First-principles data

Within PBEsol, Pt2CuAl [I4/mmm] is found to have a resistivity ρ at 300 K of 4.2 uOhm cm.
Within PBEsol, ScInZr2C4 [Cmmm] (lattice parameters set to ScInZr2N4 values) is found to have a resistivity ρ at 300 K of 26.9 uOhm cm.
V5In [Cmmm] (on the lattice of V5Al) was studied in PBEsol, where its resistivity ρ at 300 K equals 39.6 uOhm cm.
La2RhAu [R3m] was studied in PBEsol, where its resistivity ρ at 300 K equals 59.6 uOhm cm.
HfZr4WN6 [P3m1] was studied in PBEsol (remark: doubtful), where its resistivity ρ at 300 K equals 86.7 uOhm cm.
CaTiPt2Al [I-4m2] was studied in r²SCAN, where its resistivity ρ at 300 K equals 57.6 uOhm cm.
Within PBEsol, RhIn2 [I4/mcm] is found to have a resistivity ρ at 300 K of 13.1 uOhm cm.
Within PBEsol, CaMg6Y [P-6m2] is found to have a resistivity ρ at 300 K of 25.0 uOhm cm.
RuPt3 [Pm-3m] was studied in PBEsol, where its resistivity ρ at 300 K equals 9.5 uOhm cm.
Rh2InSn [P4/mmm] was studied in r²SCAN, where its resistivity ρ at 300 K equals 22.4 uOhm cm.
Ti4GeC2P [P-6m2] was studied in r²SCAN, where its resistivity ρ at 300 K equals 21.9 uOhm cm.
CaLa3Al8 [P3m1] was studied in PBEsol, where its resistivity ρ at 300 K equals 66.4 uOhm cm.
SrLaPd2As2 [P-3m1] was studied in PBEsol, where its resistivity ρ at 300 K equals 22.4 uOhm cm.
Mg2HfZrCu4 [P4/mmm] was studied in r²SCAN, where its resistivity ρ at 300 K equals 16.3 uOhm cm.
ScRuRh2B [P4/mmm] was studied in PBEsol, where its resistivity ρ at 300 K equals 16.6 uOhm cm.
Pt3Zn [P4/mmm] was studied in r²SCAN, where its resistivity ρ at 300 K equals 9.8 uOhm cm.
Sc2GeSe [R-3m] (lattice parameters set to Sc2GeS values) was studied in r²SCAN, where its resistivity ρ at 300 K equals 19.0 uOhm cm.
Sc2InAlC [P4/mmm] was studied in r²SCAN, where its resistivity ρ at 300 K equals 27.6 uOhm cm.
Within PBEsol, LaRhP [P-6m2] is found to have a resistivity ρ at 300 K of 71.9 uOhm cm.
Pt3Cd [Pm-3m] (lattice parameters set to Pt3In values) was studied in PBEsol, where its resistivity ρ at 300 K equals 12.3 uOhm cm.
YAuZnIn [F-43m] (on the lattice of ScAuZnIn) was studied in r²SCAN, where its resistivity ρ at 300 K equals 12.2 uOhm cm.
Ag2CuSn [P4/mmm] (lattice parameters set to Pd2CuSn values) was studied in PBEsol, where its resistivity ρ at 300 K equals 5.0 uOhm cm.
ordered NiIn0.25Al0.75 [P4/mmm] was studied in PBEsol, where its resistivity ρ at 300 K equals 7.8 uOhm cm.
Within PBEsol, Cu [Fm-3m] (+1.5% biaxial strain in the (110) plane, other dimensions held) is found to have a resistivity ρ at 300 K of 1.8 uOhm cm. In experiments on unstrained Cu (Fm-3m), the resistivity is 1.678 μΩ cm (polycrystal, 293 K, handbook value).